Simulation summary

infinite-layer LaNiO2, +0.8% uniaxial strain along [001]
functional: PBEsol+SOC
electronic density of states near the Fermi level (within about 0.2 eV): 0.322 states/eV per atom
largest on-site spin moment: 0.095 μ_B
largest magnitude of the atomic orbital moment μL: 0.018 μ_B

α-Li2O
functional: DFT (PBEsol)
νH: 0.167
aggregate compressional wave velocity VP: 9.295 km s⁻¹
transverse wave speed cT in a polycrystalline solid: 5.876 km s⁻¹
θD^el: 962.8 K

Sn4GeSe5 (I4, no. 79)
functional: PET-OMat-S (machine-learned potential)
lowest zone-center optical phonon frequency (negative if imaginary): -40.29 cm⁻¹

InAl5P2As4 (Cm, no. 8)
functional: HSEsol
calculated bandgap energy: 1.85 eV

USi3 (Pm-3m)
functional: DFT (r2SCAN)
electronic density of states near the Fermi level (within about 0.2 eV): 0.677 states/eV per atom
average vF: 4.655 10⁵ m/s
GH: 103.6 GPa
Young's modulus E in the Hill approximation: 248.2 GPa
elastic constant C11: 248.8 GPa
elastic constant C12: 81.31 GPa

AlBrF (P-1, no. 2)
functional: rev-vdW-DF2
crystal density: 3.177 g cm⁻³
average nearest-neighbor distance ⟨dNN⟩: 2.020 angstrom
a: 3.762 angstrom
unit-cell parameter b: 4.878 angstrom
unit-cell parameter c: 7.541 angstrom
average first-shell bond length around the Al site: 1.827 angstrom

Hf3NiO (Cmcm)
functional: DFT (r2SCAN)
electronic density of states near the Fermi level (within about 0.2 eV): 0.626 states/eV per atom
GH: 87.87 GPa
Young's modulus E in the Hill approximation: 226.4 GPa
νH: 0.288
aggregate compressional wave velocity VP: 4.740 km s⁻¹
transverse wave speed cT in a polycrystalline solid: 2.586 km s⁻¹

NiFeCo6 (Cmmm, no. 65)
functional: DFT (r2SCAN)
cell volume per atom: 10.9 Å3/atom

Ge2ZrSnO6 (P4/mmm, no. 123)
functional: DD-PBE0
calculated min. direct gap: 2.568 eV
median optical excitation energy: 5.541 eV

PbTe (P63/mmc), -2% uniaxial strain along [0001]
functional: DFT (PBEsol)
cell volume per atom: 33.9 Å3/atom
lab value: unstrained PbTe (Fm-3m): volume 33.90 Å³/atom (diffraction)

Pt2TaTe6 (C2/m, no. 12)
functional: PET-OMat-S (machine-learned potential)
remark: doubtful: it includes the strain energy of another functional's geometry
formation energy: -0.28 eV/atom

Mo4Ag3 (Fmmm, no. 69)
functional: HISS
electronic density of states near the Fermi level (within about 0.2 eV): 0.576 states/eV per atom

Sr2CuO3 (Immm), +3% biaxial strain in the (100) plane, other dimensions held
functional: DFT (PBEsol)
electronic density of states near the Fermi level (within about 0.2 eV): 0.125 states/eV per atom
strain energy: 21.20 meV/atom
average in-plane stress (σxx + σyy)/2 (tensile > 0): 7.717 GPa

HfVS4 (C2/m, no. 12)
functional: DFT-LDA
remark: doubtful: it includes the strain energy of another functional's geometry
formation energy: -1.27 eV/atom

Sc2PAs (P6_3/mmc, no. 194)
functional: hybrid DFT (HSE06)
cell volume per atom: 19.8 Å3/atom

rocksalt LuBi (Fm-3m, no. 225)
functional: DFT (PBEsol)
electronic density of states near the Fermi level (within about 0.4 eV): 0.170 states/eV per atom

Y3InTe6 (R3m, no. 160)
functional: rev-vdW-DF2
formation energy: -1.08 eV/atom

Zn2TiO4 (P4_322, no. 95), +1.5% biaxial strain in the (001) plane, other dimensions held
functional: DFT (r2SCAN)
calculated bandgap energy: 2.81 eV
lab value: unstrained Zn2TiO4 (cubic inverse spinel, Fd-3m): optical gap 3.44 eV (direct Tauc plot, phase assigned within multiphase powder, diffuse reflectance Tauc plot)

TiFeCoIn (F-43m)
functional: MACE-MPA-0 (machine-learned potential)
B0: 136 GPa

La2NiCdO6 (R3), R3 order with 71% unlike pairs
functional: DFT (r2SCAN)
cell volume per atom: 13.3 Å3/atom

In3Ga3PAs5 (R3, no. 146)
functional: r2SCAN0
calculated bandgap energy: 1.41 eV

BaNiO3 (P6_3mc, no. 186), +2% biaxial strain in the (10-10) plane, other dimensions held
functional: PET-OMat-S (machine-learned potential)
remark: doubtful
strain energy: 6.434 meV/atom
average in-plane stress (σxx + σyy)/2 (tensile > 0): 3.398 GPa

LiRhSe2 (R-3m)
functional: WC
calculated bandgap energy: 0.52 eV

MgBi2O4 (C2/m, no. 12), at 3 GPa
functional: hybrid DFT (HSE06)
calculated bandgap energy: 2.77 eV

VRh (P4/mmm), +2.25% shear strain between [110] and [001]
functional: DFT (PBEsol)
electronic density of states near the Fermi level (within about 0.2 eV): 1.077 states/eV per atom
average vF: 4.416 10⁵ m/s
strain energy: 2.949 meV/atom
stress in shear: 3.104 GPa

C2ClNO (P-1, no. 2)
functional: r2SCAN+D3(BJ)
calculated bandgap energy: 3.54 eV

Ir2Rh4Al3Ga3 (Pmmm), +2.4% uniaxial strain along [100]
functional: DFT (PBEsol)
cell volume per atom: 13.4 Å3/atom

Al3B5Sb5As3 (P3m1, no. 156)
functional: DFT (r2SCAN)
remark: doubtful: the result may have an error that comes from the set-up or the analysis
average first-shell bond length around the Sb site: 2.378 angstrom

Sr3In2O6 (I4/mmm, no. 139), +1.5% biaxial strain in the (001) plane
functional: HLE16
hole eff. mass (directional harmonic avg.): 1.607 m_0

Cu2MnSiSSe3 (Cm)
functional: DFT (PBEsol)
remark: doubtful
CBM effective mass: 1.84 m_0

CoPS (Pmn2_1, no. 31)
functional: DFT (PBEsol)
remark: doubtful: the gap is so narrow that the bands may be crossed or inverted
calculated min. direct gap: 0.889 eV

CsCl-type RhIn (Pm-3m), +0.5% biaxial strain in the (110) plane
functional: DFT (PBEsol)
cell volume per atom: 16.3 Å3/atom
lab value: unstrained RhIn (Pm-3m): volume 16.32 Å³/atom (diffraction)